SnGaF$_{5}$ in C2/c, No. 15, Sn-site Bi, 1-in-4 replacement by MN15 (remark: doubtful) → computed maximum bandgap in the neighbourhood of the Fermi energy 3.536 eV
W$_{2}$S$_{2}$SeTe in P3m1, No. 156 by M05-2X (remark: doubtful) → computed maximum bandgap in the neighbourhood of the Fermi energy 2.857 eV
CdI2-type SiS$_{2}$ in P-3m1, No. 164, Si-site vanadium, 1-in-9 replacement by HSE06+D3(BJ) (remark: doubtful) → computed maximum bandgap in the neighbourhood of the Fermi energy 0.870 eV
Pt$_{3}$Se$_{4}$Te$_{2}$, neutral Se vacancy (site 1 of 4) in a sheet, 27 atoms/cell by HISS → computed maximum bandgap in the neighbourhood of the Fermi energy 0.200 eV, computed energy gap between occupied and unoccupied states 0.066 eV
CuInBrI$_{3}$ in P1, No. 1, I-site Cl (site 3 of 3), 1-in-15 replacement by HSE06 → computed maximum bandgap in the neighbourhood of the Fermi energy 2.835 eV, computed energy gap between occupied and unoccupied states 2.835 eV
CsKPdH$_{2}$ in I4mm, No. 107, neutral H vacancy (5-fold site), 25 atoms/cell by LDA (remark: doubtful) → computed maximum bandgap in the neighbourhood of the Fermi energy 0.647 eV
K$_{2}$P$_{3}$ in Fddd, No. 70, neutral native K interstitial, 40 atoms/cell by WC → computed maximum bandgap in the neighbourhood of the Fermi energy 0.882 eV, computed energy gap between occupied and unoccupied states 0.000 eV
2H-MoTe$_{2}$ by DSH → computed maximum bandgap in the neighbourhood of the Fermi energy 1.170 eV, computed energy gap between occupied and unoccupied states 1.170 eV [measured: band gap = 1.0 eV (2H)]
Ga$_{3}$Al$_{3}$P$_{4}$As$_{2}$ in P-4m2, No. 115 by r2SCAN → computed maximum bandgap in the neighbourhood of the Fermi energy 1.721 eV, computed energy gap between occupied and unoccupied states 1.721 eV
antifluorite Na2Se in Fm-3m by GW (G0W0@r²SCAN) → computed maximum bandgap in the neighbourhood of the Fermi energy 3.887 eV, computed energy gap between occupied and unoccupied states 3.887 eV
Cu$_{2}$HgGeS$_{3}$Se in Cm, No. 8, Se-site As, 1-in-4 replacement by HSE06 → computed maximum bandgap in the neighbourhood of the Fermi energy 0.782 eV, computed energy gap between occupied and unoccupied states 0.000 eV
HfTiSi$_{2}$O$_{8}$ in Cm, No. 8, neutral O vacancy (site 3 of 8), 36 atoms/cell by r²SCAN0 (remark: doubtful) → computed maximum bandgap in the neighbourhood of the Fermi energy 2.520 eV